Formula  Space group  Theory  Remark  Result  measured
MoZnRbF₆  #74  r²SCAN+U  -  b-axis electron effective mass 0.54 m_0; electron effective mass along the a axis 0.55 m_0; c-axis electron effective mass 0.56 m_0  -
BiInTi  #70  DFT-r2SCAN  -  magnitude of the spin contribution to the titanium magnetic moment in the presence of SOC 0.39 μ_B  -
Ga₁₀CoLa₂  #139  DFT-r2SCAN  -  real relative permittivity (n² − k²) at 633 nm -7.2; imaginary part of the dielectric function at 633 nm 33  -
GdAgNa₂Br₆  #5  r²SCAN+rVV10  -  Ag-site Vzz 2.42 ×10²¹ V/m²; Ag-site field-gradient asymmetry parameter 0.26; Gd-site Vzz -0.72 ×10²¹ V/m²; Gd-site field-gradient asymmetry parameter 0.34; magnitude of the Gd quadrupole coupling constant 22.1 MHz; highest NQR transition frequency for Gd 11.3 MHz  -
CaRuO₃ (calcium ruthenium trioxide)  #148  DFT-HSE06  -  computed bandgap 2.2 eV  CaRuO3 (Pnma): band gap = 0 eV (a metal, no gap)
NbAgBaSe₄  #11  r²SCAN+rVV10  -  electron effective mass 2.70 m_0  -
C₃H₅Cl₃MnN₂  #15  DFT-HSE06  -  computed bandgap 4.5 eV  -
CeNiP2  I-4m2  DFT-r2SCAN  -  color coordinate L* 75; CIE a* 0.00; b* coordinate in CIELAB colour space 5; colour coordinate C* (CIELAB) 5  -
SrBiO₄B  #12  DFT-r2SCAN  -  electron effective mass along a direction 3° from the reciprocal axis c* 0.43 m_0; b-axis electron effective mass 1.1 m_0; effective mass mn* for electrons 3° away from the a axis 1.9 m_0  -
RhCu₂Se₄  #10  DFT-r2SCAN  -  ⟨q_Bader⟩(Cu) 0.42 e; ⟨q_Bader⟩(Rh) 0.32 e; ⟨q_Bader⟩(Se) -0.29 e  -
MnNaBrF₂  #11  r²SCAN+U  -  ΔEf -2.4 eV per atom  -
C₁₀H₁₂CdO₈  #15  r²SCAN+rVV10 shifted to the HSE06 gap  -  absorption threshold for vertical transitions at α = 1 μm⁻¹ 4.56 eV; computed E_onset − Eg 0.00 eV; absorption threshold for vertical transitions at α = 10 μm⁻¹ 4.59 eV; direct-transition absorption coefficient α(589 nm) 0.00 per μm; ideal PCE at 0.5 μm absorber thickness (direct transitions only) 0.0 %  -
Hf₃C₂N  #164  DFT-r2SCAN  metallic, and in good metals electrons carry most of the heat  electronic thermal conductivity κe at 300 K estimated using the Wiedemann-Franz law 72 W/m·K; ratio of bulk to shear moduli (K/G) 1.27; vl 6.35 km/s; S-wave velocity VS 3.93 km/s; Debye velocity 4.34 km/s; Debye temperature 561 K; κ_min 1.5 W/m·K  -
AuCuPtMg  #47  DFT-r2SCAN  -  minimum copper–gold bond distance d_min 2.72 Å; minimum magnesium–platinum bond distance d_min 2.72 Å  -
FeH₆P₃O₁₂  #167  r²SCAN+U shifted to the HSE06 gap  -  absorption threshold for vertical transitions at α = 1 μm⁻¹ 4.40 eV; computed E_onset − Eg 0.01 eV; absorption threshold for vertical transitions at α = 10 μm⁻¹ 4.75 eV; direct-transition absorption coefficient α(589 nm) 0.00 per μm; ideal PCE at 0.5 μm absorber thickness (direct transitions only) 0.0 %  -
Ga₃CuLa₂  #69  DFT-r2SCAN  -  interband part of Im ε(ω) at a photon energy of 3 eV 9.4; interband part of Im ε(ω) at a photon energy of 5 eV 9.2  -